According to r2SCAN+rVV10, UNi4Al (F-43m) (+2% biaxial strain in the (001) plane) (remark: doubtful: the average over energy may be far from the value at the Fermi level itself, and can even change the other way) has a density of states within about 0.2 eV of the Fermi level of 1.203 states/eV per atom.

At the PET-OMAD-S (machine-learned potential) level, Al3 W4 (I4/mmm) shows a shear modulus (Hill average) of 78.05 GPa, a Young's modulus (Hill average) of 207.2 GPa, an elastic constant C11 of 257.4 GPa, an elastic constant C12 of 193.1 GPa, an elastic constant C13 of 156.4 GPa and an elastic constant C33 of 272.5 GPa.

At the mBJ level, Ge2 Mg1 O5 (Cmcm) shows a calculated smallest direct gap of 4.590 eV.

At the SG4 level, Ag1 As1 Cu2 Se4 (I-42m) shows an energy of formation of -0.07 eV per atom.

According to r2SCAN, O9 Sr3 Ta2 Ti1 (P-3m1) (-2.4% strain along [11-20], no Poisson relaxation) has a density of states within about 0.4 eV of the Fermi level of 0.221 states/eV per atom, an energy relative to the unstrained cell of 7.586 meV/atom and a uniaxial stress, positive in tension of -8.163 GPa.

According to HSE06, Hf1 O10 Ti2 Zr2 (R3m) (at a pressure of 10 GPa) has a calculated smallest direct gap of 3.420 eV.

According to HSE06, L12 Fe3Ga (+1.5% strain along [111], no Poisson relaxation) has a net moment of 1.98 μB per atom.

At the WC level, Ga2 Pu1 (P6/mmm) shows a net moment of 1.85 μB per atom.

At the rSCAN level, Ba2 Br1 P1 (R-3m) shows a volume of 37.5 Å³ per atom.

According to PBEsol, gallium orthoniobate (P-1) (remark: doubtful: it relaxed to a cell whose proportions differ from the given one's by over 8%) has a volume of 12.4 Å³ per atom. In experiments on GaNbO4 (C2), the volume is 12.59 Å³/atom (diffraction).

According to r2SCAN, HfCoSi (Pnma) (+3.6% shear strain between [001] and [100]) has a mean distance to the nearest neighbour of 2.435 Å, a shortest distance from Co to its first shell of neighbours of 2.311 Å and a longest distance from Co to its first shell of neighbours of 2.474 Å.

At the SevenNet-l3i5 (machine-learned potential) level, Pb4 S1 Se2 Te1 (R3m) (ordered, space group R3m, 10% unlike pairs) shows a volume of 30.6 Å³ per atom.